Crystal, Symmetry, System, Functional, Volume per atom [A^3/atom], observed
C10H10Cl2HgN6O2, P-1, P = 1.5 GPa, r2SCAN+D3(BJ), 10.0, "C10H10Cl2HgN6O2 (P-1) at ambient pressure: volume 11.54 Å³/atom (298 K, diffraction)"